DFT results

We ran HSE06 on GdGaO₃ (gadolinium orthogallate) (Pm3̄m, no. 221) (using the LaGaO₃ cell parameters) and found that its theoretical energy band gap is 3.97 eV.
When TiCo₂Al₂ (R3m, no. 160) (uniaxially strained by -3% along [0001]) is calculated with MS0, the theoretical energy band gap is 0.00 eV.
When Mg₂Co₂Sn (P4/mbm, no. 127) is calculated with PBEsol+DMFT, the theoretical energy band gap is 0.00 eV.
We ran DD-PBE0 on Mg₂ScSbO₆ (R3, no. 146) and found that its theoretical energy band gap is 6.41 eV.
When Lu₂AsTe (P6₃/mmc, no. 194) is calculated with HSE06, the theoretical energy band gap is 0.00 eV.
When Cr₇Ir (P4/mmm, no. 123) (using the Co₇Ir cell parameters) is calculated with PBEsol, the theoretical energy band gap is 0.00 eV.
In experiments on Ta2O5 (phase not stated), the band gap is 4.0 eV. We ran sX-LDA on B-tantalum pentoxide and found that its theoretical energy band gap is 4.26 eV.
We ran HSE06 on SnPb₂O₄ (Pmc2₁, no. 26) and found that its theoretical energy band gap is 1.29 eV.
When AgAlPbSe4 (I-4) is calculated with HSE03, the theoretical energy band gap is 1.16 eV.
We ran HSE12s on AgC₂N₃ (silver dicyanamide) (Pnma, no. 62) (+1.2% (100) biaxial strain) and found that its theoretical energy band gap is 4.97 eV.
When NaCaTlGe (F4̄3m, no. 216) (using the NaCaTlSn cell parameters) is calculated with HISS (remark: doubtful: the gap is so narrow that the bands may be crossed or inverted), the theoretical energy band gap is 0.04 eV.
When C₁₂H₁₂N₂Te₂ (P1̄, no. 2) is calculated with HSE06+D3(BJ), the theoretical energy band gap is 2.17 eV.
When RhNi2Cu2Al5 (P4mm) (-0.5% biaxial strain in the (001) plane) is calculated with r²SCAN, the theoretical energy band gap is 0.00 eV.
When ordered Mg₀.₅Cd₀.₂₅Zn₀.₂₅S (P3m1, no. 156) (+2.4% (0001) biaxial strain) is calculated with LAK, the theoretical energy band gap is 2.81 eV.
In experiments on V2O5 (orthorhombic, Pmmn), the optical gap is 2.2 eV (single crystal, optical absorption edge). When V2O5 (P-1) is calculated with HSE06+D3, the theoretical energy band gap is 3.72 eV.
When Co₃PdTe₈ (C2/m, no. 12) (uniaxially strained by -0.8% along [010]) is calculated with WC, the theoretical energy band gap is 0.00 eV.
We ran revTPSS on Ba₂P₂O₇ (barium pyrophosphate) (C2/m, no. 12) and found that its theoretical energy band gap is 5.16 eV.
When AuGe₄ (Ccce, no. 68) (+1.2% (010) biaxial strain) is calculated with optB88-vdW, the theoretical energy band gap is 0.00 eV.
We ran PBEsol+DMFT on MnCo4Ga5 (P4/mmm) and found that its theoretical energy band gap is 0.00 eV.
We ran PBEsol on LaInCuTeSe₂ (Pm, no. 6) and found that its theoretical energy band gap is 0.00 eV.
When U₃RuRh₂Sn₃ (P6̄, no. 174) ((0001)-plane biaxial strain: +1.5%, cell clamped out of plane) is calculated with BEEF-vdW, the theoretical energy band gap is 0.00 eV.
When BaSr2Sc2O6 (I4/mmm) is calculated with HSE06, the theoretical energy band gap is 3.38 eV.
When NbIrSi (F-43m) is calculated with M06, the theoretical energy band gap is 1.86 eV.
We ran HSE06 on Y₄AlP₅ (I4/m, no. 87) and found that its theoretical energy band gap is 0.00 eV.
We ran r2SCAN-L on FeCo₅Ga₂ (I4/mmm, no. 139) and found that its theoretical energy band gap is 0.00 eV.
We ran HSE06 on Ca₄O₂TeSe (Amm2, no. 38) and found that its theoretical energy band gap is 2.38 eV.
When Ag₂ZnSiO₄ (Pc, no. 7) is calculated with MGGAC, the theoretical energy band gap is 1.08 eV.
We ran HSE06+D3(BJ) on C₂I₄O₂Pt₂ (C2/c, no. 15) (P = 1 GPa) and found that its theoretical energy band gap is 2.49 eV.
When a sheet of WMoS3Se is calculated with evGW0@r2SCAN, the theoretical energy band gap is 2.74 eV.
We ran HSE06@PBE on a nanosheet of InGa₂TeSe₂ and found that its theoretical energy band gap is 1.89 eV.
We ran r²SCAN on Co3RuNi4Si4 (P-1) (+1% biaxial strain in the (100) plane) and found that its theoretical energy band gap is 0.00 eV.
As measured, PbSnO3 (Fd-3m) has a band gap of 2.8 eV (powder, UV-vis diffuse reflectance). We ran HSE06 on PbSnO3 (P4/mbm) and found that its theoretical energy band gap is 2.96 eV.